Simulation summary

Measurements on W (Im-3m) find a plasma energy of 7 eV (infrared surface-wave interferometry). Measurements on W (Im-3m) find a product of resistivity and mean free path of 10.1 10⁻¹⁶ Ω m² (film, by Fuchs' model, Fuchs-Sondheimer fit of resistivity against thickness).
Q: What does GGA-PBE give for W (space group Im-3m)?
A: The density of states within about 0.2 eV of the Fermi energy is 0.451 states/eV per atom, the avg. Fermi velocity vF is 8.196 10⁵ m/s, the direction-averaged Drude plasma frequency is 7.732 eV and the product of resistivity and electron mean free path, averaged over directions is 8.047 10⁻¹⁶ Ω m².

Q: What does PW91 give for strontium copper phosphide (SrCuP) (space group P6_3/mmc) (on the lattice of CaCuP) (remark: doubtful)?
A: The density of states within about 0.2 eV of the Fermi energy is 0.056 states/eV per atom.

Task: estimate the GGA-PBEsol result for Cr3Sn intermetallic (space group Pm-3n).
Answer: density of states within about 0.2 eV of the Fermi energy 0.923 states/eV per atom, VRH shear modulus G 97.28 GPa, E_Hill 254.1 GPa, c11 366.3 GPa, c12 144.0 GPa and c44 89.00 GPa

Q: What does PBE+D4 give for hcp Cd (at 3 GPa)?
A: The density of states within about 0.2 eV of the Fermi energy is 0.271 states/eV per atom.

Q: What does AM05 give for hcp Y (space group P6_3/mmc) (at 4.5 GPa)?
A: The density of states within about 0.2 eV of the Fermi energy is 1.837 states/eV per atom and the avg. Fermi velocity vF is 2.725 10⁵ m/s.

Task: estimate the GGA-PBEsol result for Ni2Ga3 intermetallic (space group P-3m1) (+1% biaxial strain in the (0001) plane).
Answer: density of states within about 0.2 eV of the Fermi energy 0.289 states/eV per atom, direction-averaged Drude plasma frequency 5.422 eV, in-plane Drude plasma frequency 5.800 eV, unscreened plasma frequency along c 4.573 eV, product of resistivity and electron mean free path, averaged over directions 13.02 10⁻¹⁶ Ω m² and in-plane ρλ product 11.53 10⁻¹⁶ Ω m²

Q: What does GGA-PBEsol give for ordered Ta0.5Nb0.5Mo (space group Fm-3m)?
A: The density of states within about 0.2 eV of the Fermi energy is 0.612 states/eV per atom, the avg. Fermi velocity vF is 7.670 10⁵ m/s, the VRH shear modulus G is 87.57 GPa, the E_Hill is 234.3 GPa, the c11 is 411.4 GPa and the c12 is 155.8 GPa.

Q: What does GGA-PBEsol give for fluorite-type LuH2 (space group Fm-3m)?
A: The density of states within about 0.2 eV of the Fermi energy is 0.191 states/eV per atom, the avg. Fermi velocity vF is 7.204 10⁵ m/s, the direction-averaged Drude plasma frequency is 5.139 eV and the product of resistivity and electron mean free path, averaged over directions is 13.71 10⁻¹⁶ Ω m².

Task: estimate the r²SCAN result for ordered Ga0.5Al0.5As (space group R-3m).
Answer: density of states within about 0.2 eV of the Fermi energy 0.478 states/eV per atom and avg. Fermi velocity vF 7.209 10⁵ m/s

Q: What does r²SCAN give for AlB2-type HfB2 (space group P6/mmm) (at 5 GPa)?
A: The density of states within about 0.2 eV of the Fermi energy is 0.094 states/eV per atom, the direction-averaged Drude plasma frequency is 4.881 eV, the in-plane Drude plasma frequency is 4.964 eV, the unscreened plasma frequency along c is 4.712 eV, the product of resistivity and electron mean free path, averaged over directions is 21.50 10⁻¹⁶ Ω m² and the in-plane ρλ product is 20.82 10⁻¹⁶ Ω m².

Task: estimate the revPBE result for hafnium ruthenium palladium silicide (HfRuPdSi2) (space group I-4m2).
Answer: density of states within about 0.2 eV of the Fermi energy 0.430 states/eV per atom

Task: estimate the r²SCAN result for ordered Nb0.5Ta0.5W (space group Cmm2).
Answer: density of states within about 0.2 eV of the Fermi energy 0.663 states/eV per atom, avg. Fermi velocity vF 5.889 10⁵ m/s, VRH shear modulus G 87.65 GPa, E_Hill 235.0 GPa, direction-averaged Drude plasma frequency 7.053 eV and product of resistivity and electron mean free path, averaged over directions 7.296 10⁻¹⁶ Ω m²

Q: What does GGA-PBEsol give for RuCu2Al intermetallic (space group P-3m1) (on the lattice of AgCu2Al)?
A: The density of states within about 0.2 eV of the Fermi energy is 0.900 states/eV per atom, the direction-averaged Drude plasma frequency is 5.314 eV, the in-plane Drude plasma frequency is 5.677 eV, the unscreened plasma frequency along c is 4.503 eV, the product of resistivity and electron mean free path, averaged over directions is 8.088 10⁻¹⁶ Ω m² and the in-plane ρλ product is 7.224 10⁻¹⁶ Ω m².

As measured, Pd (Fm-3m) has a plasma energy of 5.67 eV (from infrared Drude fit, optical).
Q: What does r²SCAN give for fcc Pd?
A: The density of states within about 0.2 eV of the Fermi energy is 2.057 states/eV per atom, the avg. Fermi velocity vF is 2.925 10⁵ m/s, the direction-averaged Drude plasma frequency is 7.292 eV and the product of resistivity and electron mean free path, averaged over directions is 4.493 10⁻¹⁶ Ω m².

Q: What does r²SCAN give for Cu3Al intermetallic (space group Pm-3n)?
A: The density of states within about 0.2 eV of the Fermi energy is 0.259 states/eV per atom.

Q: What does GGA-PBEsol give for ZrN (space group Fm-3m) (on the lattice of TiN)?
A: The density of states within about 0.2 eV of the Fermi energy is 0.255 states/eV per atom, the avg. Fermi velocity vF is 12.35 10⁵ m/s, the direction-averaged Drude plasma frequency is 10.54 eV and the product of resistivity and electron mean free path, averaged over directions is 5.615 10⁻¹⁶ Ω m².

Q: What does LDA give for fluorite-type LaH2?
A: The density of states within about 0.2 eV of the Fermi energy is 0.314 states/eV per atom and the avg. Fermi velocity vF is 5.121 10⁵ m/s.

Q: What does r²SCAN give for LiIrGa2 intermetallic (space group Fm-3m)?
A: The density of states within about 0.2 eV of the Fermi energy is 0.352 states/eV per atom and the avg. Fermi velocity vF is 8.758 10⁵ m/s.

Task: estimate the SCAN result for lithium thallium oxide (LiTlO2) (space group I4_1/amd) (on the lattice of LiScO2).
Answer: density of states within about 0.2 eV of the Fermi energy 0.049 states/eV per atom

Task: estimate the GGA-PBEsol result for CsCl-type PdCa (space group Pm-3m).
Answer: density of states within about 0.2 eV of the Fermi energy 0.401 states/eV per atom, VRH shear modulus G 20.95 GPa, E_Hill 56.58 GPa, c11 78.93 GPa, c12 55.01 GPa and c44 30.48 GPa

Q: What does LDA give for hcp Hf (space group P63/mmc) (at 1.5 GPa)?
A: The density of states within about 0.2 eV of the Fermi energy is 0.803 states/eV per atom and the avg. Fermi velocity vF is 3.408 10⁵ m/s.

In experiments on Rb (Im-3m) at ambient pressure, the plasma energy is 3.65 eV (from optical plasma edge, core polarisation neglected).
Q: What does GGA-PBE give for Rb (space group Im-3m) (at 6 GPa)?
A: The density of states within about 0.2 eV of the Fermi energy is 0.860 states/eV per atom, the avg. Fermi velocity vF is 6.007 10⁵ m/s, the direction-averaged Drude plasma frequency is 4.327 eV and the product of resistivity and electron mean free path, averaged over directions is 16.64 10⁻¹⁶ Ω m².

Q: What does r²SCAN give for RuAl intermetallic (space group Pm-3m) (on the lattice of RuSi)?
A: The density of states within about 0.2 eV of the Fermi energy is 0.677 states/eV per atom, the avg. Fermi velocity vF is 6.347 10⁵ m/s, the direction-averaged Drude plasma frequency is 8.470 eV and the product of resistivity and electron mean free path, averaged over directions is 5.358 10⁻¹⁶ Ω m².

Task: estimate the r²SCAN result for ZnCu (space group P63/mmc).
Answer: density of states within about 0.2 eV of the Fermi energy 0.292 states/eV per atom, direction-averaged Drude plasma frequency 9.195 eV, in-plane Drude plasma frequency 9.068 eV, unscreened plasma frequency along c 9.445 eV, product of resistivity and electron mean free path, averaged over directions 7.208 10⁻¹⁶ Ω m² and in-plane ρλ product 6.994 10⁻¹⁶ Ω m²

Task: estimate the r²SCAN result for ordered Hf0.5Zr0.5C (space group P4/nmm).
Answer: density of states within about 0.2 eV of the Fermi energy 0.126 states/eV per atom

Q: What does GGA-PBEsol give for beta-Sn (at 4 GPa)?
A: The density of states within about 0.2 eV of the Fermi energy is 0.435 states/eV per atom, the avg. Fermi velocity vF is 13.42 10⁵ m/s, the direction-averaged Drude plasma frequency is 9.485 eV, the in-plane Drude plasma frequency is 9.738 eV, the unscreened plasma frequency along c is 8.958 eV and the product of resistivity and electron mean free path, averaged over directions is 7.978 10⁻¹⁶ Ω m².

Task: estimate the GGA-PBE result for rhombohedral Sb (+2% biaxial strain in the (10-10) plane, other dimensions held) (remark: doubtful).
Answer: density of states within about 0.2 eV of the Fermi energy 0.070 states/eV per atom and direction-averaged Drude plasma frequency 1.839 eV

Task: estimate the revPBE result for barium nitride (Ba2N) (space group R-3m) (+6.75% shear strain between [11-20] and [0001]).
Answer: density of states within about 0.2 eV of the Fermi energy 0.510 states/eV per atom, avg. Fermi velocity vF 3.241 10⁵ m/s, strain energy Es 1.816 meV atom⁻¹ and τ_shear 0.263 GPa

Task: estimate the r²SCAN result for MoRuRhAl (space group P4mm).
Answer: density of states within about 0.2 eV of the Fermi energy 0.627 states/eV per atom, avg. Fermi velocity vF 4.992 10⁵ m/s, direction-averaged Drude plasma frequency 5.928 eV, in-plane Drude plasma frequency 6.206 eV, unscreened plasma frequency along c 5.328 eV and product of resistivity and electron mean free path, averaged over directions 7.974 10⁻¹⁶ Ω m²

Task: estimate the GGA-PBEsol result for fluorite-type AuIn2 (-0.5% uniaxial strain along [001]).
Answer: density of states within about 0.2 eV of the Fermi energy 0.342 states/eV per atom, avg. Fermi velocity vF 11.56 10⁵ m/s, direction-averaged Drude plasma frequency 7.384 eV, in-plane Drude plasma frequency 7.383 eV, unscreened plasma frequency along c 7.386 eV and product of resistivity and electron mean free path, averaged over directions 11.14 10⁻¹⁶ Ω m²

Q: What does GGA-PBEsol give for IrO2 (space group P42/mnm) (-1.2% biaxial strain in the (001) plane)?
A: The density of states within about 0.2 eV of the Fermi energy is 0.453 states/eV per atom, the direction-averaged Drude plasma frequency is 4.002 eV, the in-plane Drude plasma frequency is 4.282 eV, the unscreened plasma frequency along c is 3.374 eV, the product of resistivity and electron mean free path, averaged over directions is 11.76 10⁻¹⁶ Ω m² and the in-plane ρλ product is 10.67 10⁻¹⁶ Ω m².

Q: What does GGA-PBEsol give for Heusler ZrCu2Al (space group Fm-3m)?
A: The density of states within about 0.2 eV of the Fermi energy is 0.311 states/eV per atom, the avg. Fermi velocity vF is 7.181 10⁵ m/s, the VRH shear modulus G is 52.07 GPa, the E_Hill is 139.2 GPa, the c11 is 187.9 GPa and the c12 is 119.7 GPa.